trigonal Sn2VTiS8 (No. 164) by HLE17 -> magnetic moment 0.1 μ_B/atom
LaGdO3 (P2/c) by HSE06 -> magnetic moment 1.4 μ_B/atom
monoclinic MnSrCl4 (No. 10), spins parallel by r²SCAN+rVV10 -> magnetic moment 0.8 μ_B/atom
rhombohedral Al2Fe5 (No. 166) by PBEsol -> magnetic moment 1.4 μ_B/atom
tetragonal AgCuCo4 (No. 123) by optB88-vdW -> magnetic moment 1.0 μ_B/atom
orthorhombic Ni5Pt2Mn (No. 65) by vdW-DF-C09 -> magnetic moment 0.8 μ_B/atom
orthorhombic NiPtFe3Mn (No. 25), at 5 GPa by SOGGA (remark: doubtful) -> magnetic moment 0.9 μ_B/atom
orthorhombic chromium ditelluride (No. 58) by PBEsol (remark: not the ground state) -> magnetic moment 0.0 μ_B/atom; vs expt.: CrTe2 (P-3m1): saturation moment per atom = 0.7 μB (magnetisation)
tetragonal VTiO4 (No. 109), +2% uniaxial strain along [100], other dimensions held by r²SCAN -> magnetic moment 0.2 μ_B/atom
monoclinic NiFePt10 (No. 10) by mBEEF (remark: not the ground state) -> magnetic moment 0.5 μ_B/atom
orthorhombic TiMg2PN4 (No. 42) by r²SCAN -> magnetic moment 0.0 μ_B/atom
tetragonal FeY2O4 (No. 139), at 4 GPa by r²SCAN (remark: doubtful: the k-mesh, or the interpolation on it, may be too coarse) -> magnetic moment 0.5 μ_B/atom
rhombohedral Cr2MnGeS6 (No. 146), R3 order with 100% unlike pairs by r²SCAN-L -> magnetic moment 1.1 μ_B/atom
hexagonal SnFeU (No. 189) by TM (remark: doubtful) -> magnetic moment 0.4 μ_B/atom
cubic NbErPb2O6 (No. 225) by MVS -> magnetic moment 0.3 μ_B/atom
cubic ZnCoIrTa (No. 216) by HSE06 -> magnetic moment 0.2 μ_B/atom
tetragonal RhK2CsO2 (No. 139), +3% biaxial strain in the (001) plane by vdW-DF-cx -> magnetic moment 0.3 μ_B/atom
FePd4Au (Pmmm), spins 90° spiral by HSE06 -> magnetic moment 0.0 μ_B/atom
ferberite (iron tungstate), +2.25% biaxial strain in the (001) plane by SCAN -> magnetic moment 0.7 μ_B/atom
trigonal Mn2GeBr6 (No. 162), P-31m order with 67% unlike pairs by HLE16 -> magnetic moment 1.1 μ_B/atom
Co5Ni (Cmmm), +1.6% uniaxial strain along [100], other dimensions held by v2-sregTM -> magnetic moment 1.6 μ_B/atom
tetragonal InV2FeN (No. 123), on the lattice of FeCo2InN by PBEsol+SOC -> magnetic moment 0.3 μ_B/atom
PtFe15 (Pm-3m) by TM -> magnetic moment 2.3 μ_B/atom
tetragonal In8RhU2 (No. 123) by TM (remark: not the ground state) -> magnetic moment 0.5 μ_B/atom